Benchmark for C3H9SBr (P21/m)

Volume
- lab: 11.15 Å³/atom (293 K, diffraction)
- calculated, r²SCAN+rVV10: 10.32 Å³/atom